Simulation summary

RbLaZr₂O₆ (rubidium lanthanum zirconium oxide) (No. 123) | PBE | mass per unit volume: 5.751 g/cc | average nearest-neighbor distance ⟨dNN⟩: 2.248 Å | a-axis lattice constant: 4.161 Å | unit cell dimension c: 8.383 Å | ⟨d⟩ from the Zr site to its 6 NNs: 2.100 Å
SnCuO₂ (tin copper oxide) (No. 6) | MACE-MPA-0 (machine-learned potential) | heat of formation: -0.99 eV per atom
Sn₄GeSi₃ (No. 25), (010) in-plane biaxial strain of +1.2% | PBEsol | mean atomic volume: 27.7 Å3/atom
Ca3ZnCu2O6 (P2/m) | r2SCAN | heat of formation: -2.07 eV per atom
rutile SnO2 (P42/mnm), -2% biaxial strain in the (110) plane | SevenNet-0 (machine-learned potential) (remark: without LO-TO splitting) | ω_max(Γ): 749 1/cm; vs experimental value: unstrained SnO2 (rutile, P42/mnm): highest zone-centre phonon 782 cm⁻¹ (single crystal, B2g, Raman active)
rocksalt lanthanum monoselenide | PET-MAD-S 1.6 (machine-learned potential) | mean atomic volume: 28.4 Å3/atom; vs experimental value: volume 27.82 Å³/atom (diffraction)
ZnHgS₂ (zinc mercury sulfide) (No. 160) | PBE0@PBE | calculated Eg: 2.01 eV
CoNi₂Ge₆ (cobalt nickel germanide) (No. 139) | MACE-MPA-0 (machine-learned potential) | mean atomic volume: 15.7 Å3/atom
W-Co-Ni compound W₂CoNi (No. 47) | revTPSS | electronic density of states near the Fermi level (within about 0.2 eV): 0.703 states/eV per atom | average electron speed at the Fermi level: 3.771 10⁵ m/s
Fe-Co-Pd compound Fe₂CoPd (No. 123), (001) in-plane biaxial strain of -1% | PBEsol | mean atomic volume: 12.1 Å3/atom
MoTeO₆ (No. 31) | LDA (remark: doubtful: it includes the strain energy of another functional's geometry) | heat of formation: -1.46 eV per atom
Ru-Ni-Al compound RuNiAl₂ (No. 123), uniaxial [001] strain of +2.4% | PET-OMat-S (machine-learned potential) | strain energy Es: 4.915 meV per atom | uniaxial stress (tension positive): 4.883 GPa
titanium monoarsenide (TiAs) (No. 225) | PBEsol | mass per unit volume: 6.054 g/cc | average nearest-neighbor distance ⟨dNN⟩: 2.563 Å | a-axis lattice constant: 5.126 Å | ⟨d⟩ from the As site to its 6 NNs: 2.563 Å
Sn₂SrCaHf₄O₁₂ (No. 139) | LDA (remark: doubtful) | heat of formation: -3.15 eV per atom
ScLuAl₂S₆ (scandium lutetium aluminum sulfide) (No. 14) | PBEsol | electron band mass: 1.38 m_0
LaYLu₂O₆ (lanthanum yttrium lutetium oxide) (No. 155) | vdW-DF-C09 (remark: doubtful: it includes the strain energy of another functional's geometry) | heat of formation: -3.80 eV per atom